First-principles data

Q: What does B3LYP give for tetragonal Be$_{16}$Zn$_{15}$PbSe$_{32}$ [I$\bar{4}$, tetragonal]?
A: The cell volume per atom is 21.0 Å^3/atom.

Q: What does r2SCAN+rVV10 give for orthorhombic SnAu$_{2}$BaS$_{4}$ [C222$_{1}$, orthorhombic]?
A: The magnetization M is 0.00 μB/atom.

Task: estimate the an optimally tuned hybrid (PBE-based) result for orthorhombic SnHfO$_{4}$ [Cmmm, orthorhombic].
Answer: SR exact-exchange weight from optimal tuning 26.0 % and spread of the Wannier function used for tuning 0.93 Å²

Q: What does DFT (r2SCAN) give for orthorhombic NiSc$_{3}$Si$_{3}$ [Pnma, orthorhombic]?
A: The volumetric mass density is 3.99 g/cc, the formation energy with respect to competing phases is 19 meV atom⁻¹, the cohesive energy (E$_{coh}$) is 5.26 eV/atom and the DOS at E$_{F}$ is 0.51 per eV per atom.

Task: estimate the DFT-PBEsol result for monoclinic Al$_{2}$Mo$_{3}$Si$_{4}$ [C2, monoclinic].
Answer: average vacancy-set energy 2.64 eV

Task: estimate the DFT (r2SCAN) result for the (114) surface of V5SiC2 [I4/mcm].
Answer: electron work function 4.24 eV

Task: estimate the DFT (r2SCAN) result for Ag7Al [P4/mmm].
Answer: shear modulus G 30 GPa and Young's modulus (Y) 83 GPa

Task: estimate the r2SCAN+rVV10 result for monoclinic PtTa$_{2}$Se$_{7}$ [C2/m, monoclinic].
Answer: shear modulus G 24 GPa and Young's modulus (Y) 59 GPa

Task: estimate the DFT (r2SCAN) result for rhombohedral InSc$_{3}$S$_{6}$ [R3, rhombohedral].
Answer: volumetric mass density 3.42 g/cc, formation energy with respect to competing phases 44 meV atom⁻¹ and cohesive energy (E$_{coh}$) 5.00 eV/atom

Task: estimate the DFT (r2SCAN) result for a neutral C vacancy in Ti2V2C3 [R-3m] (C-rich).
Answer: defect formation enthalpy ΔH$_{f}$ 1.68 eV

Task: estimate the a hybrid's calculation of manganese's light (HSE06 ΔSCF on r2SCAN+U's structure, scaled to measurement) result for orthorhombic MgBaF$_{4}$ [Cmc2$_{1}$, orthorhombic].
Answer: emission energy E$_{em}$ of Mn²⁺ 2.136 eV

Task: estimate the the study of doping limits (r2SCAN, against HSE06's band edges) result for monoclinic HgCu$_{2}$GeSeS$_{3}$ [Cm, monoclinic].
Answer: n-type dopability limit below the conduction-band minimum (CBM) 0.14 eV and p-type doping limit relative to the valence band maximum 0.17 eV